When Pt4Al3GaGe4 (P-43m, cubic) is calculated with PET-MAD-S 1.6 (machine-learned potential), the volume is 17 Å³/atom. When Sc3Ir2Ag (P4/mmm, tetragonal) is calculated with DFT (LDA), the calculated band gap is 0.0 eV. When SnHf4O9 (C2, monoclinic) is calculated with optB86b-vdW, the hole mass (harmonic mean over directions) is 2.178 m_e. We ran DFT (r2SCAN) on Heusler HfPd2Sn (+1.6% biaxial strain in the (001) plane) and found that its calculated band gap is 0.0 eV. When MgBi4O8 (P-1, triclinic) is calculated with hybrid DFT (HSE06), the calculated smallest direct gap is 2.131 eV. When PdSn4 (Ccce) is calculated with DFT (PBEsol), the formation energy is -0.3 eV/atom. Experimentally, PdSn4 (Ccce) has a formation enthalpy of -135 kJ/mol. We ran PET-MAD-S 1.6 (machine-learned potential) on Sc2InGaN4 (Amm2, orthorhombic) and found that its formation energy is -1.1 eV/atom. We ran DFT (PBEsol) on InNbCu4 (F-43m, cubic) and found that its lowest optical phonon at the zone centre (negative if imaginary) is 90.33 cm⁻¹. We ran DFT (PBEsol) on strontium tin oxide (C2/m, monoclinic) (on the lattice of CaSnO3) and found that its static dielectric constant is 11. In the lab, unstrained SrSnO3 (Pnma) shows a static permittivity of 12 (ceramic). When rock-salt zirconium(IV) carbide (Fm-3m, cubic) (+1% uniaxial strain along [111]) is calculated with DFT (PBEsol), the density of states within about 0.2 eV of the Fermi level is 0.152 states/eV per atom, the mean Fermi velocity is 5.434 10⁵ m/s, the energy relative to the unstrained cell is 1.512 meV/atom and the uniaxial stress, positive in tension is 3.853 GPa. When KNa2PO3S (Cm) (-1.5% biaxial strain in the (001) plane) is calculated with DFT (r2SCAN) (remark: without LO-TO splitting), the highest zone-center phonon frequency is 1058 cm-1. When ScAgTe2 (P-42_1m, tetragonal) is calculated with DFT (r2SCAN), the calculated band gap is 0.6 eV. When Sr2SbI (R-3m, rhombohedral) is calculated with revTPSS, the volume is 40 Å³/atom. We ran TM on MgYNO (P4/mmm) (remark: doubtful) and found that its hole mass (harmonic mean over directions) is 0.334 m_e. When WMoSi4 (P4/mmm, tetragonal) is calculated with WC, the volume is 13 Å³/atom. We ran DFT (PBEsol) on NbTiC2 (P4/mmm, tetragonal) (on the lattice of ZrTiC2) and found that its calculated band gap is 0.0 eV. When TiIn3N4 (Pm) is calculated with PET-OMAD-S (machine-learned potential), the volume is 15 Å³/atom. When TlAlPAs (R3m, rhombohedral) is calculated with DFT (PBEsol) (remark: without LO-TO splitting), the highest zone-center phonon frequency is 423 cm-1. When SnHf3CGe3 (P3m1, trigonal) is calculated with DFT (r2SCAN) (remark: without LO-TO splitting), the highest zone-center phonon frequency is 649 cm-1. When LaNi4Sn (Cmmm) is calculated with PET-OMat-S (machine-learned potential), the formation energy is -0.4 eV/atom. When RbLiZnTe2 (P3m1, trigonal) is calculated with mBJ+SOC, the hole mass (harmonic mean over directions) is 0.578 m_e. When MnFeB2 (Amm2, orthorhombic) (+4.5% biaxial strain in the (001) plane, other dimensions held) is calculated with DFT (LDA), the density of states within about 0.2 eV of the Fermi level is 0.677 states/eV per atom, the mean Fermi velocity is 2.678 10⁵ m/s, the spin polarisation near the Fermi level is -26.05 % and the largest spin moment on one atom is 1.935 μB. When SrNiH6 (R-3m) is calculated with TASK, the hole mass (harmonic mean over directions) is 0.585 m_e. When CrPtPdCu (F222, orthorhombic) is calculated with DFT (r2SCAN), the net magnetic moment is 0.8 μB/atom. When Ir6SiGe (I-42m, tetragonal) (+2.25% uniaxial strain along [001]) is calculated with DFT (LDA), the density of states within about 0.2 eV of the Fermi level is 0.548 states/eV per atom, the energy relative to the unstrained cell is 8.157 meV/atom and the uniaxial stress, positive in tension is 8.304 GPa. When NiZnAl (Pmmm, orthorhombic) is calculated with hybrid DFT (HSE06) (remark: without LO-TO splitting), the highest zone-center phonon frequency is 372 cm-1. We ran DFT (PBEsol) on K2Li2STe (P4mm, tetragonal) and found that its calculated band gap is 2.5 eV. When La4Ti3O12 (R-3, rhombohedral) (-1.2% biaxial strain in the (11-20) plane) is calculated with DFT (PBEsol), the energy relative to the unstrained cell is 3.298 meV/atom and the mean in-plane stress, positive in tension is -3.724 GPa. We ran hybrid DFT (HSE06) on KAgC2 (P4/mmm, tetragonal) (-0.75% biaxial strain in the (110) plane) and found that its lattice constant a is 4.303 Å, its lattice constant c is 5.277 Å, its density is 2.906 g/cm³, its mean distance to the nearest neighbour is 1.895 Å, its shortest distance from K to its first shell of neighbours is 3.090 Å and its longest distance from K to its first shell of neighbours is 3.119 Å. We ran hybrid DFT (HSE06) on BaMoN2 (P4/nmm) and found that its calculated band gap is 0.0 eV. When Zr3FeRh2 (P4/mmm) is calculated with HSE03 (remark: doubtful; without LO-TO splitting), the highest zone-center phonon frequency is 223 cm-1. When PS2 (C2/m, monoclinic) is calculated with r2SCAN+D3(BJ), the lowest optical phonon at the zone centre (negative if imaginary) is -222.8 cm⁻¹.